Simulation summary

Formula	Symmetry	System	Theory	Bulk modulus B [GPa]	experiment
C2 Si1 Ta1	P3m1, #156	-	PET-OMAD-S (machine-learned potential)	207	-
Al4 As7 Ga3	R3m, #160	R3m order with 29% unlike pairs	PET-OMAD-S+D3(BJ) (machine-learned potential)	71	-
wurtzite InAs	P6_3mc, #186	-	DFT (PBE)	49	InAs (F-43m): bulk modulus 58 GPa
Bi4Te2Se	R-3m	-	PET-OMAD-S+D3(BJ) (machine-learned potential)	46	-